## Ir (iridium)
LDA results
near-Fermi-level density of states (DOS, window half-width ≈ 0.2 eV): 0.935 states/eV per atom
avg. Fermi velocity vF: 7.777 10⁵ m/s
unscreened plasma energy averaged over polarisation directions: 10.66 eV
directionally averaged resistivity–mean free path product: 3.686 10⁻¹⁶ Ω m²
measured: Ir (Fm-3m): product of resistivity and mean free path = 3.8 10⁻¹⁶ Ω m² (film, 295 K, by Fuchs' model, Fuchs-Sondheimer fit of resistivity against thickness)

## Fe2Co (P-3m1)
PBEsol+SOC results
near-Fermi-level density of states (DOS, window half-width ≈ 0.2 eV): 0.477 states/eV per atom
largest local spin magnetic moment μ_spin: 2.637 μ_B
maximum absolute local orbital moment: 0.073 μ_B